Calculated properties

| Formula | Symmetry | Case | Functional | Result | measured |
|---|---|---|---|---|---|
| ZnPbF6 | R-3 | +3% uniaxial strain along [1-100] | AM05 | computed smallest valence-to-conduction band gap at the same k-point 1.893 eV | - |
| L10 PtV | - | - | HSE06 | mean atomic volume 13.8 Å³ per atom | volume 14.08 Å³/atom (diffraction) |
| ordered Hf$_{0.25}$Ti$_{0.75}$N | Pmmm, orthorhombic | - | r2SCAN | density of states N(E) averaged over approximately E$_F$ ± 0.2 eV 0.383 states/eV per atom | - |
| ScAlN2 | C2/m | +2% uniaxial strain along [100] | B3PW91 | computed smallest valence-to-conduction band gap at the same k-point 3.102 eV | - |